1. rhombohedral Ag1 Al1 [R-3m, rhombohedral], neutral vacancy on the Ag sublattice, supercell of 32 atoms, under aluminum-rich conditions: LDA+SOC (remark: doubtful: it includes the strain energy of another functional's geometry) energy of formation 0.9 eV
2. orthorhombic O8 Si1 Ti3 [Immm, orthorhombic]: vdW-DF2 (remark: doubtful: it includes the strain energy of another functional's geometry) enthalpy of mixing ΔH_mix from the P42/mnm end members TiO2 and SiO2 43.55 meV atom⁻¹
3. hexagonal As1 Ce1 Ni1 [P6_3/mmc, hexagonal]: DFT-PBEsol highest spin moment of any atom 0.601 μB
4. rhombohedral C5 Nb1 Ta2 Ti2 [R3m, rhombohedral]: SCAN mean density of states in a window of roughly ±0.4 eV centred on EF 0.297 states/eV per atom
5. rhombohedral Al1 O6 Sc1 Y2 (11-20) surface [R-3, rhombohedral], 10.9 Å thick film: DFT-PBEsol avg. NN distance rNN 1.972 Å, film thickness measured between the outermost atomic centers 9.928 Å, shortest interatomic contact 1.824 Å
6. zincblende gallium phosphide, neutral vacancy on the Ga sublattice, supercell of 32 atoms, under gallium-rich conditions: PET-OMat-S (machine-learned potential) energy of formation 4.3 eV
7. hexagonal Nb1 Se4 W1 [P-6m2, hexagonal], neutral vacancy on the Nb sublattice, 54-site supercell, all Δμ = 0 relative to the elemental phases: MACE-MPA-0 (machine-learned potential) (remark: doubtful: it includes the strain energy of another functional's geometry) energy of formation 4.2 eV
8. modderite (cobalt arsenide), (001) face, 8.8 Å thick film: MACE-MPA-0 (machine-learned potential) surface energy 1.1 J/m²
9. KLaTiO4 [P4/nmm], (100) surface, 5.7 Å film: DFT-PBEsol avg. NN distance rNN 2.087 Å, film thickness measured between the outermost atomic centers 4.143 Å, shortest interatomic contact 1.716 Å
10. fluorite-type barium fluoride, Pb on the Ba site, site fraction 1/8: DFT (r2SCAN) length of lattice vector a 6.153 Å, mean dopant–neighbour distance over the 8 closest atoms 2.606 Å, change in average atomic volume -1.638 %
11. CaY2Te3Se [Pm]: revPBE (remark: doubtful: it includes the strain energy of another functional's geometry) enthalpy of mixing ΔH_mix from the P2/m end members CaY2Te4 and CaY2Se4 9.843 meV atom⁻¹
12. WSSe [P-3m1], sheet, 1 layer: DFT (r2SCAN) computed bandgap 1.9 eV; vs measured: WSSe (P3m1): optical gap = 1.89 eV (film, 1 layer, 4 K, reflectance contrast and photoluminescence)
13. monoclinic Fe1 Pb2 Pd1 Sn2 [C2, monoclinic]: DFT-PBEsol mean density of states in a window of roughly ±0.4 eV centred on EF 0.693 states/eV per atom, spin polarisation of the electronic states near the Fermi level -33.70 %, highest spin moment of any atom 2.219 μB, enthalpy of mixing ΔH_mix from the I422 end members FePdPb4 and FePdSn4 23.81 meV atom⁻¹
14. monoclinic Mo1 W1 (001) surface [P2_1/m, monoclinic], 5.2 Å thick film: DFT (LDA) mean density of states in a window of roughly ±0.2 eV centred on EF 1.084 states/eV per atom
15. hexagonal Mo2 N4 Ta1 W1 [P-6m2, hexagonal], Mn on the Mo site, site fraction 1/8: DFT (r2SCAN) mean density of states in a window of roughly ±0.4 eV centred on EF 0.295 states/eV per atom, spin polarisation of the electronic states near the Fermi level 0.43 %, total spin magnetic moment of the cell 2.568 μB, highest spin moment of any atom 3.583 μB
16. rhombohedral Hf1 Si2 Ti1 [R-3m, rhombohedral], vanadium on the Ti site, site fraction 1/8: DFT (r2SCAN) (remark: doubtful: it includes the strain energy of another functional's geometry) ΔE_sub 1.1 eV